We ran GFN1-xTB (tight binding) on Ga$_{6}$P$_{4}$SbAs [Pm] ((001) plane strained biaxially by -3.6%) and found that its volume is 22.5 Å³ per atom.

We ran r2SCAN meta-GGA on V$_{3}$TiO$_{6}$ [R3] ((0001) plane strained biaxially by +1%) and found that its net magnetic moment is 0.15 μB per atom.

We ran PET-OMAD-S (machine-learned potential) on SnGe [Pmma] and found that its volume is 28.6 Å³ per atom.

We ran DFT (PBEsol) on Nb$_{2}$TaP$_{3}$ [Imm2] (+2.25% shear, axes [010] and [100]) and found that its mean distance to the nearest neighbour is 2.498 Å, its shortest distance from P to its first shell of neighbours is 2.496 Å and its longest distance from P to its first shell of neighbours is 2.550 Å.

We ran DFT-LDA on Ge9Si7 [Pm] (+1.2% biaxial strain in the (100) plane) (remark: doubtful: the gap is so narrow that the bands may be crossed or inverted) and found that its calculated band gap is 0.13 eV.

When L12 Pd3Fe [Pm-3m] is calculated with DFT (PBEsol), the density of states within about 0.2 eV of the Fermi level is 0.940 states/eV per atom, the mean Fermi velocity is 2.724 10⁵ m/s, the spin polarisation near the Fermi level is -51.14 %, the shear modulus (Hill average) is 78.74 GPa, the Young's modulus (Hill average) is 208.8 GPa and the elastic constant C11 is 264.3 GPa. Measurements on it find a C11 of 206 GPa (L12 ordered (Cu3Au type), 80 K).

When NbTa$_{2}$K$_{3}$O$_{9}$ [P$\bar{3}$m1] is calculated with SevenNet-l3i5 (machine-learned potential), the volume is 13.2 Å³ per atom.

We ran DFT (PBEsol) on rock-salt BaSe (pressurized to 1 GPa) and found that its mean electron effective mass is 0.39 electron masses.

When HgZnS2 [P2] (+2.4% uniaxial strain along [001], other dimensions held) is calculated with DFT (PBE), the mean electron effective mass is 0.12 electron masses.

We ran LAK on MoAl5 [P6322] and found that its calculated band gap is 0.00 eV.

When Si3C2Ge [Cm] is calculated with DFT (PBEsol), the formation energy is 0.19 eV per atom.

When Li$_{2}$O [Fm$\bar{3}$m] ((111) plane strained biaxially by -1%) is calculated with DFT (PBE), the energy relative to the unstrained cell is 0.826 meV/atom and the mean in-plane stress, positive in tension is -1.591 GPa.